Calculated properties

We ran r²SCAN on ZrSnF₆ (zirconium tin fluoride) [Fm3̄m, No. 225] and found that its volume per atom is 22 A^3/atom. When ZrSnF6 (P2/c) is measured, the volume is 13.83 Å³/atom (295 K, diffraction).
When PbBrF [R3̄m, No. 166] is calculated with r²SCAN+rVV10, the volume per atom is 26 A^3/atom. In the lab, PbBrF (P4/nmm) shows a volume of 22.10 Å³/atom (diffraction).